Calculated properties

| Formula | Symmetry | Case | Functional | Remark | Result | experimental value |
|---|---|---|---|---|---|---|
| PdCo3 | P-6m2 | - | PET-OMat-S (machine-learned potential) | - | lowest optical phonon at the zone centre (negative if imaginary) 90.50 cm⁻¹ | - |
| Al2TeSe | R3m | - | DFT (LDA) | - | volume 27.0 Å³ per atom | - |
| GaAuLi2 | F-43m | - | WC | - | density of states within about 0.2 eV of the Fermi level 0.292 states/eV per atom; mean Fermi velocity 10.43 10⁵ m/s | - |
| GeSi4C4Sn | Imm2 | ε_biax = +3% in the (001) plane | DFT-PBEsol | - | longest distance from Sn to its first shell of neighbours 2.170 Å; strain normal to the (001) plane -2.820 % | - |
| SnSi5 | C2/m | - | PET-OMat-S (machine-learned potential) | - | elastic Debye temperature 448.4 K | - |
| SnSi7C8 | Cm | at 3 GPa | PET-OMat-S+D3(BJ) (machine-learned potential) | - | volume 10.8 Å³ per atom | - |
| ScAsSe2Te2 | P-6m2 | using the ScPSe2Te2 cell parameters | PBE+D3(BJ) | - | mean distance to the nearest neighbour 2.763 Å; mean distance from the As site to its 6 nearest neighbours 2.870 Å | - |
| Be2KBO3F2 | R32 | external pressure of 20 GPa | HSE06@PBE | - | calculated smallest direct gap 10.93 eV | Be2KBO3F2 (R32) at ambient pressure: optical gap 9.7 eV (7 K, lowest) |
| fluorite silicon dioxide | - | external pressure of 8 GPa | PET-MAD-S 1.6+D3(BJ) (machine-learned potential) | - | volume 7.5 Å³ per atom | SiO2 (P3221) at ambient pressure: volume 12.55 Å³/atom (diffraction) |
| SnGeO4 | Cmmm | sheared by +3.6% between the [001] and [010] axes | GW (G₀W₀@PBE) | - | calculated smallest direct gap 2.635 eV | - |
| YSi2TaO8 | I-4 | - | MACE-MPA-0 (machine-learned potential) | without LO-TO splitting | top optical phonon 823 cm⁻¹ | - |
| Al4Ni3Pt | Pm | - | MACE-MPA-0 (machine-learned potential) | - | bulk modulus 158 GPa | - |
| MoNb | Cmmm | ε_biax = -3% in the (001) plane | DFT (LDA) | doubtful: differences from other cells or methods may come from unequal k-meshes, smearings or other settings; without LO-TO splitting | top optical phonon 261 cm⁻¹ | - |
| ZnSnF6 | Pm | - | SevenNet-0+D3(BJ) (machine-learned potential) | - | energy of formation -2.26 eV per atom | - |
| In2CO | P-6m2 | - | DFT-PBE | - | density of states within about 0.2 eV of the Fermi level 0.125 states/eV per atom | - |
| Ti3HfSi2Ge2 | Pmmm | - | DFT (LDA) | - | density of states within about 0.2 eV of the Fermi level 0.583 states/eV per atom | - |
| TiWAlC | P-6m2 | P-6m2 order with 0% unlike pairs | DFT-PBE | - | volume 13.6 Å³ per atom | - |
| Ru2MoZrN2 | P4mm | external pressure of 2 GPa | DFT (LDA) | - | density of states within about 0.2 eV of the Fermi level 0.769 states/eV per atom | - |
| WMoS4 | - | sheet, +2% uniaxial strain in its plane, at right angles to a shortest lattice vector | DFT-r2SCAN | - | transverse strain in the plane -0.463 % | - |
| ZnMgO2 | P3m1 | ε_biax = -3% in the (10-10) plane | DFT-PBEsol | - | mean electron mass 0.30 electron masses | - |
| ZnP4 (zinc tetraphosphide) | P41212 | +1.2% uniaxial strain parallel to [100] | DFT-PBEsol | - | volume 17.8 Å³ per atom | - |
| Pb2O3 | P21/c | - | LAK | - | energy of formation -1.27 eV per atom | formation enthalpy -491.7 kJ/mol (298 K) |
| LaSi2NbO8 | I-4m2 | - | DFT (LDA) | doubtful: the k-points may have missed a band edge, or a crossing of bands | mean electron mass 3.66 electron masses | - |
| HfMoSe2Te2 | P2/m | - | rVV10 | - | mean distance from the Mo site to its 6 nearest neighbours 2.751 Å | - |
| Fe3O4 (ferroferric oxide) | I41md | - | PET-OMat-S (machine-learned potential) | doubtful | volume 11.4 Å³ per atom | Fe3O4 (Fd-3m): volume 10.57 Å³/atom (diffraction) |
| Nb5Ta5N12 | P321 | using the Ta5V5N12 cell parameters | DFT-HSE06 | - | calculated band gap 0.00 eV | - |
| Mo2W2S5Te3 | Cm | ε_biax = +0.75% in the (010) plane | PBE+D3(BJ) | - | calculated smallest direct gap 1.226 eV | - |
| K2BaMgP2O8 | P-3m1 | - | SevenNet-0+D3(BJ) (machine-learned potential) | - | bulk modulus 81 GPa | - |
| cubic perovskite MgAgF3 | - | - | DFT-r2SCAN | - | shear modulus (Hill average) 45.58 GPa; Young's modulus (Hill average) 118.0 GPa; elastic constant C11 174.1 GPa; elastic constant C12 56.36 GPa; elastic constant C44 38.37 GPa | - |
| β-beryllia | - | - | DFT-r2SCAN | - | calculated band gap 8.05 eV | BeO (P63mc): band gap 10.59 eV (ground-state structure, not zinc-blende; at Γ) |
| Ru3LaBa2O9 | P-3m1 | - | revPBE | - | density of states within about 0.4 eV of the Fermi level 0.568 states/eV per atom; spin polarisation near the Fermi level -21.83 %; largest spin moment on one atom 0.967 μB | - |
| Al6CuRh2NiCo2 | Pmm2 | - | MACE-MPA-0 (machine-learned potential) | - | volume 12.6 Å³ per atom | - |